Simulation summary

Task: estimate the GGA-PBEsol result for antifluorite Mg$_2$C (+1% uniaxial strain along [111]).
Answer: strain energy per atom 0.567 meV per atom and uniaxial stress σ (positive in tension) 1.368 GPa

Task: estimate the GGA-PBEsol result for La2Ni3ZnSb4 [P-4m2] (+1% uniaxial strain along [110]).
Answer: V/N 20.4 Å³ per atom

Q: What does PET-OMAD-S (machine-learned potential) give for rhombohedral MgHg$_3$Se$_4$ [R3m, no. 160]?
A: The elastic constant C$_{44}$ is 11.30 GPa, the Poisson's ratio ν$_H$ in the Hill approximation is 0.377, the longitudinal acoustic velocity (polycrystalline average) is 3.076 km/s, the transverse sound velocity v$_t$ of the polycrystalline aggregate is 1.369 km/s and the Debye temperature Θ$_D$ from the average sound velocity is 151.2 K.

Q: What does GGA-PBEsol give for orthorhombic CaB$_2$Se$_4$ [Cccm, no. 66] (on the lattice of CaB2S4)?
A: The Debye temperature Θ$_D$ from the average sound velocity is 376.6 K.

Q: What does r²SCAN give for Ag3NO3Se [R3c]?
A: The cell length a is 8.458 angstrom, the unit-cell edge length c is 11.56 angstrom, the mass per unit volume is 6.465 g/cm³, the mean nearest-neighbour distance is 1.866 angstrom, the distance from silver to the closest atom in its first coordination shell is 2.150 angstrom and the largest Ag–ligand distance in the first coordination shell is 2.180 angstrom.
In experiments on it, a = 8.462, c = 11.372 Å (crystal structure determination).

Task: estimate the mBEEF result for cubic CdSe [F$\bar{4}$3m, no. 216] (+1.6% biaxial strain in the (110) plane).
Answer: electron band mass 0.11 m0
Experiment gives CdSe (F-43m) an electron mass of 0.119 m_e (film, doped, 10.5 nm, 4.2 K, cyclotron resonance).

Q: What does PBEsol+DMFT give for Co8Fe4AlSi3 [Pm-3m]?
A: The maximum long-time d-shell magnetic moment in the paramagnetic phase is 2.541 μ_B and the instantaneous d-shell moment (maximum over sites) is 2.746 μ_B.

Task: estimate the SG4 result for hexagonal Ni$_2$Ge [P$\bar{6}$2m, no. 189] (+2% biaxial strain in the (0001) plane).
Answer: DOS near E$_F$ (about ±0.2 eV) 0.466 states/eV per atom

Task: estimate the HSE result for tetragonal LaCr$_{12}$ [I4/mmm, no. 139] (remark: doubtful: a missing or small moment may come from starting with too little spin, or none).
Answer: DOS near E$_F$ (about ±0.4 eV) 0.615 states/eV per atom

Q: What does SOGGA11 give for monoclinic Li$_2$RuO$_3$ [C2/c, no. 15] (C2 order with 56% unlike pairs)?
A: The DOS near E$_F$ (about ±0.4 eV) is 0.533 states/eV per atom, the spin polarisation of the electronic states near the Fermi level is 5.45 % and the highest spin magnetic moment among all atomic sites is 0.825 μ_B.

Task: estimate the HISS result for tetragonal W$_2$FePt$_9$ [P4/mmm, no. 123].
Answer: calculated band gap 0.00 eV

Task: estimate the rVV10 result for orthorhombic AuNCO [Cmcm, no. 63].
Answer: calculated band gap 1.23 eV

Task: estimate the HISS result for Ir3RhPt2 [P3m1].
Answer: calculated band gap 0.00 eV

Q: What does WC give for CaSiS3 [Pm-3m]?
A: The calculated band gap is 0.00 eV.

Task: estimate the LDA result for cubic CrAl [Fd$\bar{3}$m, no. 227] (+3% biaxial strain in the (110) plane).
Answer: net magnetization 0.00 μB per atom

Task: estimate the LDA result for orthorhombic Al$_2$GaPAs$_2$ [Imm2, no. 44].
Answer: V/N 21.6 Å³ per atom